Computed values

| Crystal | Case | Theory | ε_s | measured |
|---|---|---|---|---|
| alpha-CsCl | pressure: 1 GPa | PBEsol | 7.3 | CsCl (Pm-3m) at ambient pressure: static permittivity = 7.2 |